Calculated properties

[PET-MAD-S 1.6 (machine-learned potential)] Be3Hg2ZnTe6 in P3m1: lowest optical phonon frequency at Γ (imaginary shown as negative) = 20.82 cm⁻¹
[rev-vdW-DF2] 2H-tungsten(IV) selenide in P63/mmc: a = 3.302 Å, c-axis lattice parameter = 13.10 Å, density ρ = 9.177 g cm⁻³, average nearest-neighbor distance = 2.546 Å [measured: a = 3.289, c = 12.988 Å, density 9 g/cm³ (hexagonal)]
[GGA-PBE] MnHgPI in P3m1: average band velocity magnitude at EF = 2.312 10⁵ m/s, maximum spin magnetic moment on a single atom = 3.132 μB
[r2SCAN+rVV10] Ti3S2Se2Te2 in C2/m, on the lattice of Hf3S2Se2Te2: calculated energy gap = 0.0 eV
[DFT-LDA] caesium calcium hydride in Pm-3m, +2% biaxial strain in the (111) plane: a = 4.514 Å, density ρ = 3.179 g cm⁻³, average nearest-neighbor distance = 2.438 Å, shortest H nearest-neighbour distance = 2.257 Å, longest center-to-vertex distance in the H coordination polyhedron = 2.257 Å, lattice strain perpendicular to the (111) planes = -0.966 % [measured: unstrained CsCaH3 (Pm-3m): a = 4.617 Å (powder diffraction)]
[PET-OMAD-S+D3(BJ) (machine-learned potential)] zinc silicon nitride in R-3m: formation energy from the elements = -0.6 eV/atom
[PBE+U] Li3Ni4NbO8 in C2/m: maximum spin magnetic moment on a single atom = 1.760 μB
[GGA-PBE] Si5GeP8 in Pm: average DOS within approximately ±0.4 eV of the Fermi level = 0.132 states/eV per atom
[MACE-MPA-0 (machine-learned potential)] Ru2CoPdSi8 in R-3m: volume = 15 A^3/atom
[GGA-PBEsol] TiSn3S8 in R-3m: formation energy from the elements = -0.6 eV/atom
[r2SCAN meta-GGA] Sb2RuFeO6 in C2/m, at 20 GPa: average DOS within approximately ±0.2 eV of the Fermi level = 0.333 states/eV per atom, near-EF spin polarization = -51.64 %
[GGA-PBE] IrPt7Ge2Si6 in Pm, on the lattice of IrNi7Ge2Si6: average DOS within approximately ±0.4 eV of the Fermi level = 0.203 states/eV per atom
[SevenNet-l3i5 (machine-learned potential)] CuZnO2 in P3m1 (remark: without LO-TO splitting): highest Γ-point phonon frequency = 413 cm⁻¹
[GGA-PBEsol] Cu3Au-type SnPt3: density ρ = 18.18 g cm⁻³, average nearest-neighbor distance = 2.833 Å, a = 4.006 Å, average Sn-site bond length (12 nearest neighbors) = 2.833 Å [measured: a = 4 Å (diffraction)]
[PET-OMAD-S (machine-learned potential)] Sr2Zn4TlIn in R-3m (remark: without LO-TO splitting): highest Γ-point phonon frequency = 162 cm⁻¹
[GGA-PBEsol] Hf5NbN6 in C2/m, +2% uniaxial strain along [100]: a = 10.20 Å, b lattice parameter = 4.464 Å, c-axis lattice parameter = 6.285 Å, density ρ = 13.09 g cm⁻³, average nearest-neighbor distance = 2.219 Å, shortest N nearest-neighbour distance = 2.194 Å